cubic PbHfO3 in Pm-3m, #221 by HSE06@PBE -> theoretical direct band gap 3.517 eV; vs expt.: PbHfO3 (perovskite, Pbam): band gap 3.4 eV (optical measurement)
ordered Ba0.5Sr0.5TiO3 in P4/mmm, #123 by hybrid DFT (HSE06) -> theoretical direct band gap 3.391 eV; vs expt.: Ba0.5Sr0.5TiO3 (alloy, Pm-3m): smallest direct gap 3.96 eV (film, optical transmittance)
ordered Hf0.5Zr0.5O2 in P-4m2, #115, ε = +3.6% along [001], all other strain components zero by HSE06@PBE -> theoretical direct band gap 6.455 eV
GeSi5 in P3m1, #156 by HSE06@PBE -> theoretical direct band gap 1.354 eV